{"compound": "orthorhombic scandium titanium nitride (Sc3TiN4)", "space_group": "#65", "system": "neutral v_Ti, 32-atom supercell", "method": "EV93", "D(E) averaged from about 0.4 eV below to about 0.4 eV above EF [states/eV per atom]": 0.028}
{"compound": "tetragonal Ca4AsBiO", "space_group": "#107", "system": "H_O, 1 out of 5", "method": "WC", "remark": "doubtful: it includes the strain energy of another functional's geometry", "substitution energy E_sub [eV]": 5.83}
{"compound": "VMoRu", "space_group": "P4/nmm", "system": "(100) surface, 12.1 Å film", "method": "HSE", "work function [eV]": 3.71}
{"compound": "tetragonal rubidium potassium osmium oxide (RbK2OsO4)", "space_group": "#119", "method": "rMS-RPBEl", "highest spin moment of any atom [Bohr magnetons]": 0.603}
{"compound": "tetragonal lanthanum nickel aluminum germanide (La2Ni3AlGe4)", "space_group": "#115", "method": "LDA", "D(E) averaged from about 0.4 eV below to about 0.4 eV above EF [states/eV per atom]": 0.423}
{"compound": "tetragonal calcium magnesium vanadium oxide (CaMg6VO8)", "space_group": "#123", "system": "neutral Va_Mg (site 3 of 3), 32-atom supercell", "method": "r2SCAN-L", "total spin moment ms of the cell [Bohr magnetons]": 4, "highest spin moment of any atom [Bohr magnetons]": 1.806}
{"compound": "cubic cobalt iron silicide (Co2FeSi)", "space_group": "#225", "method": "r²SCAN", "D(E) averaged from about 0.4 eV below to about 0.4 eV above EF [states/eV per atom]": 0.348, "highest spin moment of any atom [Bohr magnetons]": 3.081, "lab value": "ordered moment = 2.6 μB (L2_1 full Heusler, for Fe, 300 K, XMCD at L2)"}
{"compound": "CoSnF6", "space_group": "R-3", "system": "(10-10) surface, 7.6 Å film", "method": "r²SCAN", "ionization potential (IP) [eV]": 6.59}